Simulation summary

cyanospinel K₂ZnC₄N₄ was studied in RPBE, where its calculated Eg equals 6.13 eV. Within r2SCAN0, Sn2P2Se6 (P21/c) is found to have a length of lattice vector a of 6.855 Å, a unit cell dimension b of 7.947 Å, a cell parameter along the c axis of 12.037 Å and a unit cell parameter beta of 124.29 degrees. As measured, Sn2P2Se6 (P21/c) has a = 6.81, b = 7.679, c = 11.706 Å (diffraction structure determination, on the paper's own axes). β-TiBa₂O₄ was studied in B3LYP, where its calculated Eg equals 6.04 eV. Within r²SCAN, hexagonal MnBaO₃ (P6₃mc) is found to have a cohesion energy of 5.38 eV per atom. monazite NdPO₄ was studied in HSE06+D3, where its length of lattice vector a equals 6.365 Å, its unit cell dimension b equals 6.927 Å, its cell parameter along the c axis equals 8.085 Å and its unit cell parameter beta equals 126.25 degrees. Experimentally, it has b = 6.95 Å (diffraction, on the paper's own axes). AuIn2 (Fm-3m) was studied in B3LYP, where its E_form equals -0.30 eV per atom. When it is measured, the formation enthalpy is -18 kcal/mol (298.15 K). cubic VTl₃S₄ (I4̄3m) was studied in HSE06, corrected for spin-orbit coupling, where its calculated Eg equals 2.62 eV. Experimentally, VTl3S4 (I-43m) has a band gap of 1.76 eV (cubic, photoconductivity). Within B3LYP, 211 MAX phase AlTa₂C (remark: the same as without the splitting, since it is a metal in B3LYP) is found to have a maximum Gamma-point phonon wavenumber with the LO-TO correction of 653 cm⁻¹. Within optB86b-vdW, calcite-type ZnCO₃ is found to have a modulus of elasticity in shear (isotropic) of 54.6 GPa, a Young's modulus (isotropic average) of 143 GPa, a Poisson's ratio (polycrystalline average) of 0.313, a C11 of 252 GPa, a C12 of 112 GPa and a C13 of 78.7 GPa. cubic Cs (Im3̄m) was studied in r2SCAN, Reuss's bound at 300 K, where its B0 equals 2 GPa. Experimentally, it has a bulk modulus of 2 GPa (measurement temperature between 1 and 300 K). RbAg2SbS4 (P3221) (on the r2SCAN+rVV10 structure) was studied in B3LYP, where its calculated Eg equals 1.98 eV. Within r2SCANh, ThOS (P4/nmm) is found to have a length of lattice vector a of 3.971 Å and a cell parameter along the c axis of 6.764 Å. When it is measured, a = 3.963, c = 6.746 Å (diffraction). Within optB88-vdW, orthorhombic SnAg₂BaS₄ (I222) is found to have a calculated smallest direct gap of 0.85 eV. Within r²SCAN, zinc-blende ZnS (F4̄3m) is found to have an E_form of -0.98 eV per atom. When it is measured, the formation enthalpy is -202.92 kJ/mol (sphalerite, 298.15 K). erlichmanite (OsS₂) (r2SCAN-optimized structure) was studied in r2SCAN with independent particles and HSE06's gap, where absorption reaches 1 per μm (remark: by direct transitions alone, 0.84 eV above the indirect gap), where its calculated optical band gap equals 1.61 eV. Measurements on OsS2 (Pa-3) find an optical gap of 2.0 eV (298 K). rock-salt RbF (Fm3̄m) was studied in AM05 (remark: without LO-TO splitting), where its maximum zone-center phonon frequency (no LO-TO splitting) equals 131 cm⁻¹. As measured, RbF (Fm-3m) has a highest zone-centre phonon of 156 cm⁻¹ (far-infrared reflection). Within r2SCAN+rVV10, orthorhombic PbCsI₂Br (Pnma) is found to have a length of lattice vector a of 8.960 Å, a unit cell dimension b of 11.590 Å and a cell parameter along the c axis of 8.555 Å. Pb4(BO3)2(SO4) (P21/c) was studied in AM05, where its atomic volume equals 15.1 Å^3/atom. In the lab, it shows a volume of 14.55 Å³/atom (294 K, diffraction). cubic Al₂Co₃Si₃O₁₂ (Ia3̄d) was studied in r2SCANh, where its length of lattice vector a equals 11.414 Å. In the lab, Al2Co3Si3O12 (Ia-3d) shows a = 11.46 Å (diffraction). Within r2SCANh, tetradymite-type Sb₂Te₂Se is found to have a calculated Eg of 0.68 eV. Measurements on it find a band gap of 0.34 eV (296 K, optical transmission). Within HSE06+D3, sulvanite Cu3NbSe4 (P-43m) is found to have an E_form of -0.53 eV per atom. Within MS2, YMnO3 (P63cm) is found to have an E_form of -2.86 eV per atom. alpha-KNO3 (Pnma) was studied in PBE0 (remark: of the electrons alone, at long wavelengths), where its refractive index equals 1.41 and its optical birefringence equals 0.149. As measured, it has a refractive index of 1.335 (at 589 nm, lower of two listed indices) and a size of the birefringence of 0.172 (niter, single crystal, at 589 nm). Si was studied in optB88-vdW (remark: the same as without the splitting, since it has no polar mode), where its maximum Gamma-point phonon wavenumber with the LO-TO correction equals 503 cm⁻¹. In experiments on Si (Fd-3m), the zone-centre LO phonon is 63.8 meV. Within r2SCAN-L, OsSb2 (Pnnm) is found to have an atomic volume of 22.0 Å^3/atom. As measured, it has a volume of 21.26 Å³/atom (diffraction). Within HSE06, Zn2Mo3O8 (P63mc) (on the r2SCAN+U structure) is found to have a calculated Eg of 2.92 eV. As measured, it has a band gap of 1.55 eV (single crystal, photoelectrochemical photocurrent spectrum). CrC6O6 (Pnma) was studied in optB88-vdW, where its calculated smallest direct gap equals 3.42 eV. Within r²SCAN, hexagonal Ni₁₃Nd₃B₂ (P6/mmm) is found to have an atomic volume of 13.0 Å^3/atom. In the lab, it shows a volume of 13.14 Å³/atom (diffraction). Mo2C (Pbcn) was studied in HSEsol, where its length of lattice vector a equals 4.670 Å, its unit cell dimension b equals 5.970 Å and its cell parameter along the c axis equals 5.155 Å. Experiment gives it a = 4.733, b = 6.029, c = 5.205 Å (orthorhombic beta phase, 300 K, Pbcn setting, powder XRD, on the paper's own axes). Within r2SCANh, orthorhombic MgBaF₄ (Cmc2₁) is found to have a calculated smallest direct gap of 9.08 eV. Experimentally, MgBaF4 (Cmc21) has an optical gap of 9.5 eV (absorption onset from transmission and excitation spectra). Within RPBE, cubic Be₂C (Fm3̄m) is found to have an E_form of -0.20 eV per atom. When it is measured, the formation enthalpy is -117.2 kJ/mol (298 K). α-V₂O₅ was studied in BEEF-vdW, where its E_form equals -2.29 eV per atom. In experiments on it, the formation enthalpy is -1558 kJ/mol, or -2.307 eV/atom (orthorhombic, 298 K).